{"compound": "Ta4Pt", "space_group": "C2/m", "method": "RPA@r²SCAN", "ΔEf [eV/atom]": -0.21}
{"compound": "AuSiY", "space_group": "P-62m", "measured": "AuSiY (P63mc): volume 20.03 Å³/atom (diffraction)", "method": "HSE06", "average volume per atom [Å³/atom]": 19.6}
{"compound": "In3LaPt", "space_group": "I4mm", "system": "+1% (001) biaxial strain", "method": "LDA", "density of states within about 0.2 eV of the Fermi energy [states/eV per atom]": 0.506}
{"compound": "sodium zinc arsenate (NaZnAsO4)", "space_group": "I-4", "method": "HSE06", "calculated bandgap [eV]": 5.04}
{"compound": "Ge3Si", "space_group": "P-4m2", "method": "LAK", "harmonic mean of the directional hole effective masses [m0]": 0.136}
{"compound": "beryllium monosulfide (BeS)", "space_group": "P-3m1", "system": "-3% (0001) biaxial strain", "method": "HSE06+D3", "lattice strain Δd/d0 of the (0001) planes [%]": 0.602}
{"compound": "KRb3Mg4Bi4", "space_group": "I4mm", "method": "PBEsol", "Voigt–Reuss–Hill shear modulus [GPa]": 12.42, "Young's modulus (Voigt–Reuss–Hill average) [GPa]": 30.87, "ω_max(Γ) of the simulation cell [cm^-1]": 243.6, "E_mix (ref. RbMgBi and KMgBi, both P4/nmm) [meV/atom]": 1.125, "Hill-averaged Poisson ratio": 0.242, "longitudinal sound speed in the polycrystalline material [km/s]": 2.728}
{"compound": "Pt2Se3Te", "space_group": "P3m1", "system": "at 2 GPa", "method": "HSE06+D3(BJ)", "calculated bandgap [eV]": 0.00}
{"compound": "SrCaSn", "space_group": "Pnma", "method": "PBEsol", "ω_max(Γ) of the simulation cell [cm^-1]": 188.0}
{"compound": "Br6CaTh", "space_group": "C2/m", "method": "rVV10", "ΔEf [eV/atom]": -2.13}
{"compound": "Al2CuSe4", "space_group": "I-42m", "method": "PET-OMAD-S (machine-learned potential)", "c44 [GPa]": 18.16, "Hill-averaged Poisson ratio": 0.339}
{"compound": "Br2ClHRb4", "space_group": "P2/m", "method": "optB88-vdW", "average volume per atom [Å³/atom]": 36.4}
{"compound": "Al6As7B", "space_group": "R3m", "method": "PBEsol", "remark": "without LO-TO splitting", "highest phonon wavenumber at q = 0 (without LO–TO splitting) [cm^-1]": 623}
{"compound": "Li4P2Sr", "space_group": "R-3m", "method": "HSE06", "calculated Eg (direct) [eV]": 2.550}
{"compound": "1T-vanadium(IV) sulfide", "system": "shear strain of +2.25% between the [11-20] and [0001] directions", "method": "LDA (VWN)", "magnetic moment [μB per atom]": 0.00}
{"compound": "Bi2S3Sb2Te3", "space_group": "R-3m", "method": "r²SCAN+D3(BJ)", "remark": "without LO-TO splitting", "highest phonon wavenumber at q = 0 (without LO–TO splitting) [cm^-1]": 243}
{"compound": "wurtz-stannite Ag2CdS4Si", "system": "+0.8% (010) biaxial strain", "method": "PBEsol", "softest optical mode frequency at q = 0 (negative if unstable) [cm^-1]": 33.82}
{"compound": "Al2AsSb", "space_group": "P-4m2", "system": "-1% uniaxial strain parallel to [110]", "method": "PBEsol+D3(BJ)", "calculated Eg (direct) [eV]": 0.627}
{"compound": "Bi4Hg2SiSn", "space_group": "I-4", "method": "r2SCAN", "density of states within about 0.4 eV of the Fermi energy [states/eV per atom]": 0.184}
{"compound": "CuSiSr", "space_group": "P63/mmc", "method": "r²SCAN+SOC", "remark": "doubtful: the average over energy may be far from the value at the Fermi level itself, and can even change the other way", "density of states within about 0.2 eV of the Fermi energy [states/eV per atom]": 0.642}
{"compound": "Cu4In2ScTi", "space_group": "P4/mmm", "method": "AM05", "calculated bandgap [eV]": 0.00}
{"compound": "Cu2HfRb2S4", "space_group": "C222", "method": "PET-MAD-S 1.6 (machine-learned potential)", "softest optical mode frequency at q = 0 (negative if unstable) [cm^-1]": 50.60}
{"compound": "Mg4PbSeTe4", "space_group": "I4/mmm", "system": "under 2 GPa", "method": "PBEsol", "remark": "doubtful", "low-frequency dielectric constant": 28.8}
{"compound": "Zn2CdS2Se", "space_group": "P3m1", "method": "N12", "ΔEf [eV/atom]": -0.37}